First-principles data

crystal & space group & system & method & remark & result & measured \\
\hline
ScPd5Au4 & Cmmm & (010) surface & r2SCAN & - & E_surf 1.02 J m-2 & - \\
NaNdCoSi & P4/nmm & - & r2SCAN+rVV10 & - & ΔHf -0.46 eV atom⁻¹ & - \\
Cu2GaAlO4 & P-3m1 & - & HSE06 & - & computed bandgap 2.87 eV & CuAl0.5Ga0.5O2 (alloy, R-3m): band gap = 2.84 eV (optical absorption) \\
Ac2O3 & Pbcn & - & r2SCAN & - & cell volume per atom 19.3 Å^3/atom & Ac2O3 (P-3m1): volume = 18.16 Å³/atom (diffraction) \\
SnHPO3 & P-1 & - & r2SCAN & - & cell volume per atom 18.5 Å^3/atom & SnHPO3 (Cc): volume = 14.62 Å³/atom (295 K, diffraction) \\
Hf3Pb2C2 & C2/m & - & r2SCAN & - & total magnetic moment per atom 0.00 μB per atom & - \\
Zr3Ta2N6 & P-3m1 & - & r2SCAN & - & cell volume per atom 12.2 Å^3/atom & - \\
SnIr2Te2S & P21 & (001) surface & r2SCAN & on (001), next to Ir & CH4 dissociation barrier starting from the gas-phase molecule at the r2SCAN level 0.21 eV; Ea(CH4* dissociation, r2SCAN) 0.37 eV; TS energy for CH4 bond scission calculated with the r2SCAN meta-GGA 0.21 eV; E_ads(dissociated CH4, adjacent fragments, r2SCAN) -0.04 eV & - \\
(110) Sr3Ge2 surface & P4/mbm & - & r2SCAN & on (110), C next to Sr, H to Ge and Sr & CH4 dissociation barrier starting from the gas-phase molecule at the r2SCAN level 0.90 eV; Ea(CH4* dissociation, r2SCAN) 1.04 eV; TS energy for CH4 bond scission calculated with the r2SCAN meta-GGA 0.90 eV; E_ads(dissociated CH4, adjacent fragments, r2SCAN) 0.19 eV & - \\
AlCrO3 & C2/c & - & HSE06 & - & ΔHf -2.73 eV atom⁻¹ & - \\
LiAgCdGeS4 & I-4 & - & r2SCAN & - & bulk modulus K 50 GPa & - \\
BeTe & F-43m & (110) surface & r2SCAN+rVV10 & - & χ (semilocal DFT) 3.14 eV; ionization energy (IE) calculated with a semilocal XC functional 5.43 eV & - \\
(-113) Ta11O2 surface & P1 & - & r2SCAN & - & E_surf 2.41 J m-2 & - \\
V2O5 & P4122 & - & r2SCAN+U & - & ΔHf -2.26 eV atom⁻¹ & V2O5 (Pmmn): formation enthalpy = -373 kcal/mol, or -2.31 eV/atom (298 K) \\
(0001) Hf2Zr7N10 surface & R-3m & - & r2SCAN & - & E_surf 0.40 J m-2 & - \\
(101) AgHgVO4 surface & P21/c & - & r2SCAN & - & E_surf 0.30 J m-2 & - \\